Calculated properties

Calculations on KInTe2 (#140) with PBEsol0 yield a calculated bandgap energy of 2.17 eV.
With HSE06@PBE, we obtain for the (100) face of aluminium tantalate (#12) (slab thickness = 17.4 Å) a calculated bandgap energy of 5.70 eV.
Calculations on Ge4Si (#12) with r2SCAN meta-GGA yield a calculated bandgap energy of 0.70 eV. Experimentally, Ge0.8Si0.2 (alloy, Fd-3m) has a band gap of 0.86 eV (single crystal).
With RPBE, we obtain for the (010) face of WMoSi4 (#65) (slab thickness = 15.6 Å) a calculated bandgap energy of 0.00 eV.
With WC, we obtain for KAu4Sn2 (#140) a calculated bandgap energy of 0.00 eV.
With DFT-LDA, we obtain for Ti2CrN3 (I4/mmm) a calculated bandgap energy of 0.00 eV.
With DFT (PBEsol), we obtain for the (100) face of Hf5ZrN6 (#12) (slab thickness = 13.5 Å) a calculated bandgap energy of 0.00 eV.
Calculations on the (010) face of ScGaN2 (#26) (slab thickness = 11.8 Å) with DFT (PBE) yield a calculated bandgap energy of 1.64 eV.
Calculations on the (010) face of Mg4CdO5 (#71) (slab thickness = 8.8 Å) with DFT (PBE) yield a calculated bandgap energy of 2.11 eV.
Calculations on AlB2-type lutetium diboride with r2SCAN meta-GGA yield a calculated bandgap energy of 0.00 eV.
Calculations on FeSi-type ruthenium monosilicide with RPBE yield a calculated bandgap energy of 0.24 eV. Measurements on it find a band gap of 0.31 eV (activated resistivity).
With DFT-LDA, we obtain for the (101) face of CuAl2-type Ta2Ni (slab thickness = 7.5 Å) a calculated bandgap energy of 0.00 eV. Experimentally, bulk Ta2Ni (C16, I4/mcm) has a band gap of 0 eV (a metal, no gap).
Calculations on the (10-10) surface of delafossite CuInO2 (R-3m) (4.8 Å film) with PBE+D3 yield a calculated bandgap energy of 0.00 eV.
With HSE06 hybrid DFT, we obtain for rutile-type ZrO2 (P42/mnm) a calculated bandgap energy of 5.29 eV. Experiment gives ZrO2 (phase not stated) a band gap of 5.6 eV.
Calculations on the (10-10) surface of wurtzite AlAs (P63mc) (10.4 Å film) with SCAN yield a calculated bandgap energy of 1.83 eV. Experimentally, bulk AlAs (F-43m) has a band gap of 2.13 eV (indirect).
Calculations on the (010) face of Al4P2AsSb (#8) (slab thickness = 4.1 Å) with DFT (PBE) yield a calculated bandgap energy of 1.97 eV.
With r²SCAN+rVV10, we obtain for a 2D sheet of AsNbS4 (#8) (2-layer) a calculated bandgap energy of 0.00 eV.
With HSE06 hybrid DFT, we obtain for CeZrO2S2 (R3m) a calculated bandgap energy of 2.18 eV.
Calculations on the (11-20) surface of WMoN2 (P3m1) (8.7 Å film) with DFT (PBEsol) yield a calculated bandgap energy of 0.00 eV.
With HSE06@PBE, we obtain for α-gallium orthophosphate (#152) a calculated bandgap energy of 6.31 eV. Experiment gives it a band gap of 7.1 eV.
With DFT (PBE), we obtain for the (111) face of alpha′-Ag3In (#221) (slab thickness = 9.8 Å) a calculated bandgap energy of 0.00 eV.
With DFT (PBEsol), we obtain for MoSSe (#186) a calculated bandgap energy of 0.64 eV. When MoSSe (Janus 1H monolayer, P3m1) is measured, the optical gap is 1.75 eV (monolayer, 77 K, photoluminescence).
With PBEsol+D3(BJ)+SOC, we obtain for a sheet of SnSTe (P3m1) (2 layers) a calculated bandgap energy of 0.00 eV.
Calculations on TaReSi4 (#12) with DFT (PBEsol) yield a calculated bandgap energy of 0.00 eV.